Simulation summary

CuAu-ordered Ga₀.₅Al₀.₅N in P4̄m2, tetragonal (uniaxial [001] strain of +1.5%) was studied in HSE06@PBE, where its calculated smallest direct gap equals 3.877 eV. Within HSE06@PBE, Sr₂WTeO₈ in I4̄, tetragonal is found to have a calculated smallest direct gap of 4.900 eV. Within DFT (r2SCAN), K2CaC2O6 in R-3m (-3% biaxial strain in the (0001) plane) is found to have a calculated smallest direct gap of 4.894 eV. Within HSE06@PBE, Hf2Si2SO7 in Cm (+5.4% shear strain between [100] and [010]) is found to have a calculated smallest direct gap of 5.196 eV. wurtzite AlN was studied in GW (G0W0 from LDA), where its calculated smallest direct gap equals 5.643 eV. As measured, AlN (P63mc) has a band gap of 6.1 eV (direct). calcite-type AlBO₃ in R3̄c, rhombohedral was studied in optB88-vdW, where its calculated smallest direct gap equals 6.154 eV. KNbO₃ in P4mm, tetragonal (biaxially strained by -0.8% in the (001) plane) was studied in GW (G0W0 from LDA), where its calculated smallest direct gap equals 4.013 eV. MgGeN₂ in P3m1, trigonal (biaxially strained by +0.5% in the (0001) plane) was studied in GW (G0W0 from PBE), where its calculated smallest direct gap equals 1.217 eV. When MgGeN2 (Pna21) is measured, the band gap is 4.28 eV (film, optical transmittance). ZnSiN2 in R3m was studied in DFT (PBE), where its calculated smallest direct gap equals 0.587 eV. ordered ZnSe₀.₅Te₀.₅ in P2, monoclinic was studied in HSE06@PBE, where its calculated smallest direct gap equals 1.284 eV. As measured, ZnSe0.5Te0.5 (alloy, F-43m) has a band gap of 2.12 eV. Within PW91, ordered YTa₀.₅Nb₀.₅O₄ in C2, monoclinic (biaxially strained by +2% in the (001) plane) is found to have a calculated smallest direct gap of 3.977 eV. Within GW (G0W0 from LDA), cubic SrZrO₃ (at 5 GPa, starting from Pmmm) is found to have a calculated smallest direct gap of 5.557 eV. KZn2BO3Cl2 in R32 was studied in HSE06@PBE, where its calculated smallest direct gap equals 6.113 eV. A freestanding sheet of ZnSnBr₆ was studied in PBE+D3(BJ), where its calculated smallest direct gap equals 1.826 eV. Within PBE0@PBE, Sn2Ge3SiN8 in C2 (+2.4% biaxial strain in the (001) plane) is found to have a calculated smallest direct gap of 2.824 eV. Ta2O5 in Pmmn (+0.75% uniaxial strain along [010]) was studied in HSE06@PBE, where its calculated smallest direct gap equals 4.676 eV. Experimentally, unstrained Ta2O5 (Amm2) has a band gap of 4.0 eV (powder, diffuse reflectance).